DFT results

formula & space group & theory & volume per atom [Å3/atom] & expt. \\
\hline
cubic CaTiO$_3$ & #221 & DFT-PBE & 11.7 & CaTiO3 (Pnma): volume = 11.18 Å³/atom (diffraction) \\